MnFeB8 (C2/m), on the lattice of MoFeB8 by DFT (PBE) -> average DOS within approximately ±0.2 eV of the Fermi level 0.174 states/eV per atom, degree of spin polarisation around E_F -9.84 %, largest atomic spin magnetic moment 0.589 Bohr magnetons
VMo3S4Se4 (P3m1), -0.5% biaxial strain in the (0001) plane by PBE+D3(BJ) -> net magnetization 0.07 Bohr magnetons per atom
cubic boron arsenide, +1.12% shear strain between [001] and [110] by DFT-LDA -> calculated band gap E_g 1.08 eV; vs lab value: unstrained BAs (cubic (zinc blende), F-43m): band gap 1.82 eV (single crystal, 300 K, UV-visible absorption)
gamma-titanium aluminide by DFT (PBE) -> elastic tensor component C13 84.23 GPa, elastic tensor component C33 169.7 GPa, elastic tensor component C44 111.8 GPa
chromium niobate (Pmn2_1) by PET-OMat-S (machine-learned potential) -> average volume per atom 12.6 Å³/atom
Ni5Pd4Fe2Mn (Pmm2), +2% biaxial strain in the (001) plane by DFT (PBE) -> average DOS within approximately ±0.4 eV of the Fermi level 0.779 states/eV per atom, degree of spin polarisation around E_F -49.95 %, largest atomic spin magnetic moment 3.648 Bohr magnetons
PtPb4 (P4/nbm), -2.25% biaxial strain in the (100) plane, other dimensions held by SCAN -> average DOS within approximately ±0.2 eV of the Fermi level 0.428 states/eV per atom
ordered MoS0.25Se0.75Te (Pm), -2.4% uniaxial strain along [010] by r2SCAN+rVV10 -> total energy per atom referenced to zero strain 6.624 meV per atom, applied uniaxial stress (σ > 0 for tension) -3.893 GPa
InBPAs (R3m) by MACE-MPA-0 (machine-learned potential) -> lowest Γ-point phonon frequency excluding acoustic modes (imaginary reported as negative) 77.40 cm⁻¹
Sn2Ni9Gd (P4/mbm) by PBE+U -> heat of formation -0.23 eV per atom
wurtzite gallium antimonide (P6_3mc), +0.5% biaxial strain in the (0001) plane by DFT (PBEsol) -> ε_⊥ (normal to the (0001) plane) -0.165 %
yttrium niobate (Cmmm), at 12 GPa by LAK -> average volume per atom 12.8 Å³/atom; vs lab value: YNbO4 (C2/c) at ambient pressure: volume 12.36 Å³/atom (diffraction)
Y2TaNbO8 (C2), -2.4% uniaxial strain along [100] by DFT (PBEsol) -> total energy per atom referenced to zero strain 4.729 meV per atom, applied uniaxial stress (σ > 0 for tension) -5.224 GPa
V4TiC3 (P6_3/mmc), at 5 GPa by GFN1-xTB (tight binding) -> average volume per atom 10.1 Å³/atom
Ni6PtMn (P4/mmm) by LAK -> average DOS within approximately ±0.2 eV of the Fermi level 0.878 states/eV per atom, degree of spin polarisation around E_F -66.98 %, largest atomic spin magnetic moment 3.636 Bohr magnetons
NbPtTe4 (P2/m) by PBE+D3(BJ) -> average volume per atom 25.7 Å³/atom